First-principles data

When MgBe2P2 (P-3m1) is calculated with PBEsol+D3, the computed smallest direct gap is 2.692 eV.
When monoclinic Cr4O11Ru2 (No. 12) is calculated with PBE+U, the magnetization M is 0.57 Bohr magnetons per atom.
When orthorhombic MoNb (No. 65) is calculated with MACE-MPA-0 (machine-learned potential), the polycrystalline shear modulus in the Voigt-Reuss-Hill approximation is 75.90 GPa, the aggregate Young's modulus Y (VRH) is 206.8 GPa, the isotropic Poisson ratio (VRH) is 0.362, the aggregate compressional wave velocity V_P is 6.135 km/s, the transverse sound velocity v_t of the polycrystalline aggregate is 2.850 km/s and the θ_D from elastic constants is 373.3 K. As measured, Nb0.5Mo0.5 (alloy, bcc, Im-3m) has a Debye temperature of 380 K (calorimetric).
When Sc2GaAl3N6 (Cm) is calculated with DFT-PBEsol, the average of the 4 shortest interatomic distances from the Sc site is 2.066 Å.
When orthorhombic Al2BP3 (No. 20) (C2221 site ordering) is calculated with DFT (r2SCAN) (remark: doubtful: it includes the strain energy of another functional's geometry), the total energy with respect to the I-4m2-ordered phase is -75.47 meV atom⁻¹.
We ran DFT-PBEsol on tetragonal MoO12W3 (No. 75) (+1% equibiaxial strain in (001)) and found that its strain-induced change in total energy is 0.582 meV atom⁻¹ and its average in-plane stress (σ_xx + σ_yy)/2 (tensile > 0) is 1.207 GPa.
We ran SevenNet-l3i5 (machine-learned potential) on hcp Mn and found that its relative total energy (P4132 phase taken as zero) is -9.95 meV atom⁻¹.
When CdPbBi2 (P-4m2) (at 2 GPa) is calculated with DFT-PBEsol, the computed band gap is 0.00 eV.
We ran DFT (r2SCAN) on orthorhombic Ba5P4 (No. 62) (uniaxial [001] strain of +1.6%) and found that its reciprocal of the direction-averaged inverse hole effective mass is 0.790 mₑ.
We ran DFT-PBE on Zr3O (P6322) and found that its volume per atom is 18.0 Å³/atom. Experiment gives Zr3O (R-3c) a volume of 17.83 Å³/atom (diffraction).
When cubic Nb3Sn is calculated with DFT-PBEsol, the ρ is 9.094 g/cm^3, the mean nearest-neighbour distance is 2.705 Å, the lattice parameter a is 5.255 Å and the average of the 12 shortest interatomic distances from the Sn site is 2.938 Å. Measurements on it find a density of 8.95 g/cm³ (Cr3Si type) and a = 5.29 Å (X-ray diffraction).
We ran DFT (r2SCAN) on cubic Sb (No. 229) and found that its density of states within about 0.4 eV of the Fermi energy is 0.596 states/eV per atom and its relative total energy (I41/amd phase taken as zero) is 175.0 meV atom⁻¹.
We ran DFT (r2SCAN) on monoclinic AlB4GaMn4 (No. 12) and found that its magnetization M is 0.89 Bohr magnetons per atom.
When hexagonal C4SiTi6V (No. 187) (+3% equibiaxial strain in (10-10)) is calculated with SevenNet-l3i5 (machine-learned potential), the volume per atom is 12.7 Å³/atom.
When monoclinic GeSi3 (No. 8) (uniaxial [100] strain of -1.5%) is calculated with DFT-PBEsol, the strain-induced change in total energy is 2.159 meV atom⁻¹ and the applied uniaxial stress (σ > 0 for tension) is -2.234 GPa.
When hexagonal SiTe6W6Zn (No. 174) (keeping the W6ZnSiSe6 lattice) is calculated with DFT-PBE, the mean nearest-neighbour distance is 2.769 Å and the average of the 6 shortest interatomic distances from the Te site is 2.880 Å.
We ran DFT-PBE on tetragonal Hf2S8SnZr (No. 111) (5 GPa) and found that its computed smallest direct gap is 0.705 eV.
When trigonal AlGaN2 (No. 156) is calculated with PBE+D3, the volume per atom is 11.0 Å³/atom.
When monoclinic Co2FeNi3 (No. 12) is calculated with EAM (force field) (remark: without LO-TO splitting), the highest-frequency Γ mode without LO–TO splitting is 314 cm^-1.
We ran DFT-PBE on cubic perovskite CaCsF3 (No. 221) (+1.12% [110]/[001] shear strain) and found that its computed smallest direct gap is 7.276 eV.
When Ir4Pd4GeSi7 (Pm) (+4.5% shear strain between [010] and [001]) is calculated with DFT-PBE, the density of states within about 0.4 eV of the Fermi energy is 0.261 states/eV per atom, the strain-induced change in total energy is 7.464 meV atom⁻¹ and the stress in shear is 3.518 GPa.
When TiNbO4 (Cmmm) (+2% biaxial strain in the (001) plane) is calculated with DFT-PBEsol, the volume per atom is 11.3 Å³/atom.
We ran rev-vdW-DF2 on tetragonal CdO2Sn (No. 99) (1 GPa) and found that its lowest q = 0 optical phonon frequency ν_opt (minus sign if imaginary) is 112.2 cm^-1.
When trigonal Ge2Te5Y2 (No. 164) is calculated with DFT (LDA), the volume per atom is 29.3 Å³/atom.